Simulation summary

Task: estimate the PBE+D3 result for L12 TaRh3.
Answer: a 3.856 Å
When it is measured, a = 3.86 Å.